Benchmark for Li3GaN2 (Ia-3)

Lattice constant a: calculated: r²SCAN 9.559 Å | experiment: 9.613 Å (cubic); 9.592 Å (fluorite-derived); 9.605 Å; 9.594 Å (E9_d)
Band gap: calculated: PBEsol+D3(BJ) 2.54 eV; r2SCAN+D3(BJ) 3.07 eV; HSE06 3.76 eV; r²SCAN 3.07 eV; WC 2.58 eV; SG4 2.45 eV; PBEsol 2.53 eV; DD-RSH-CAM+SOC 4.51 eV | experiment: 4.15 eV (optical gap, Li3AlN2 type, 298 K, optical absorbance and photoacoustic)
Density: calculated: HSE06 3.63 g/cm³; r²SCAN 3.61 g/cm³ | experiment: 3.35 g/cm³ (cubic, experimental, not X-ray density)
Volume: calculated: PET-OMat-S (machine-learned potential) 9.371 Å³/atom; HSE06 9.05 Å³/atom; r²SCAN 9.1 Å³/atom; PBEsol 9.092 Å³/atom | experiment: 9.20 Å³/atom (diffraction)